Formula, Symmetry, Case, experiment, Method, Remark, Result
Y₂TaNbSn₂, "P4̄m2, no. 115", +1.5% shear strain between [110] and [001], -, MVS, -, mean density of states in a window of roughly ±0.2 eV centred on E_F 0.931 states/eV per atom
PtCo₃Al₄, "P4/mmm, no. 123", +1.5% uniaxial strain along [110], -, WC, -, mean density of states in a window of roughly ±0.2 eV centred on E_F 0.381 states/eV per atom
RhCo₄, "I4/m, no. 87", -, -, BEEF-vdW, -, mean density of states in a window of roughly ±0.2 eV centred on E_F 1.160 states/eV per atom; spin polarization P close to the Fermi level -71.08 %; maximum site-projected spin moment 1.734 μB
SrMoS₃, "Pm3̄m, no. 221", -, -, DFT (LDA), -, mean density of states in a window of roughly ±0.2 eV centred on E_F 0.494 states/eV per atom
gold monosulfide (AuS), "P6₃/mmc, no. 194", -, -, HSE06+D3(BJ), -, mean density of states in a window of roughly ±0.2 eV centred on E_F 0.495 states/eV per atom; mean Fermi velocity ⟨v_F⟩ 7.184 10⁵ m/s
ZrTa₄Mo, "Amm2, no. 38", +1.5% biaxial strain in the (010) plane, -, WC, -, mean density of states in a window of roughly ±0.2 eV centred on E_F 1.324 states/eV per atom
Ag₇Pb, "Fm3̄m, no. 225", -, -, WC, "doubtful: the k-mesh, or the interpolation on it, may be too coarse", mean density of states in a window of roughly ±0.2 eV centred on E_F 0.287 states/eV per atom
NbWIrCu, "Pmm2, no. 25", -, -, DFT (LDA), -, mean density of states in a window of roughly ±0.2 eV centred on E_F 0.598 states/eV per atom; mean Fermi velocity ⟨v_F⟩ 4.374 10⁵ m/s
NaCl-type erbium monophosphide, -, +1.2% biaxial strain in the (110) plane, "unstrained ErP (Fm-3m): ordered moment 5.7 μB (powder, for Er, neutron diffraction)", WC, "not the ground state; doubtful: the run may have ended in a false, metastable or unconverged electronic or spin state", mean density of states in a window of roughly ±0.2 eV centred on E_F 8.418 states/eV per atom; mean Fermi velocity ⟨v_F⟩ 0.355 10⁵ m/s; spin polarization P close to the Fermi level -95.91 %; maximum site-projected spin moment 2.672 μB
Co₄AgIr, "P4/mmm, no. 123", -, -, mBEEF, -, mean density of states in a window of roughly ±0.2 eV centred on E_F 0.895 states/eV per atom; spin polarization P close to the Fermi level -41.88 %; maximum site-projected spin moment 1.934 μB
BaAl₂SnO₆, "P4/mmm, no. 123", on the lattice of BaTi2SnO6, -, DFT (r2SCAN), -, mean density of states in a window of roughly ±0.2 eV centred on E_F 0.347 states/eV per atom
SmIn₂O₄Cl, "P4/mmm, no. 123", -, -, SOGGA, -, mean density of states in a window of roughly ±0.2 eV centred on E_F 0.594 states/eV per atom; spin polarization P close to the Fermi level 88.33 %; maximum site-projected spin moment 4.844 μB
PdNi₂B, "Cmcm, no. 63", "+1% biaxial strain in the (001) plane, other dimensions held", -, BLYP, -, mean density of states in a window of roughly ±0.2 eV centred on E_F 0.621 states/eV per atom
Ni₃AgSn₂Sb, "Cm, no. 8", -, -, r2SCAN+rVV10, -, mean density of states in a window of roughly ±0.2 eV centred on E_F 0.418 states/eV per atom
TiPtSe4, P2/m, on the lattice of TiPtS4, -, vdW-DF-C09, -, mean density of states in a window of roughly ±0.2 eV centred on E_F 0.302 states/eV per atom
Hf₄NbC₄, "I4/m, no. 87", -, -, DFT (LDA), -, mean density of states in a window of roughly ±0.2 eV centred on E_F 0.427 states/eV per atom